ZnO (space group Pm-3n) | DFT-r2SCAN | shear modulus: 27.0 GPa | Young's modulus (Y): 75.4 GPa | Poisson's ratio: 0.40 | ρ: 4.67 g cm⁻³ | incompressibility K: 120 GPa | universal anisotropy index A^U: 1.5 [experimental value: ZnO (P63mc): shear modulus 44.2 GPa, Young's modulus 120 GPa (303 K), density 5.6 g/cm³ (pigment), bulk modulus 143 GPa; ZnO (wurtzite, P63mc): Poisson's ratio 0.35 (Voigt average from measured single-crystal stiffnesses)]
Au1 Bi1 C1 Sc4 (space group Cmcm) | DFT-r2SCAN | reflectance at 450 nm: 41 % | reflectance at 550 nm: 45 % | reflectance at 633 nm: 41 % | reflectance at 650 nm: 40 %
Bi2 O6 Pt1 Sr1 (space group R3) | DFT-r2SCAN | avg. Bader vol. (Sr): 15.9 Å3 | avg. Bader vol. (Bi): 19.8 Å3 | avg. Bader vol. (Pt): 13.2 Å3 | avg. Bader vol. (O): 13.7 Å3
Ba3Pd2Sn3 (space group Cmcm) | DFT-r2SCAN | density of states at the Fermi energy including spin-orbit interaction: 0.46 per eV per atom
Co2 Mn1 Se6 (space group C2/m) | r²SCAN+rVV10 | number of 3d electrons per cobalt atom in filled states: 7.7 | occupied Co 3d band center relative to the Fermi level: -1.75 eV | number of 3d electrons per manganese atom in filled states: 5.4 | occupied Mn 3d band center relative to the Fermi level: -3.32 eV | number of 4p electrons per selenium atom in filled states: 4.4 | occupied Se 4p band center relative to the Fermi level: -3.29 eV
Cu4 Ge4 Hf2 Zr1 (space group Immm) | DFT-r2SCAN | interband imaginary permittivity ε″ at 3 eV: 19 | interband imaginary permittivity ε″ at 5 eV: 11
Y2Au2Bi (space group P4/mbm) | r²SCAN+rVV10 | E_f: -0.88 eV per atom
Al1 Ni2 Y5 (space group I4/mcm) | DFT-r2SCAN | magnetization M: 0.05 μB/atom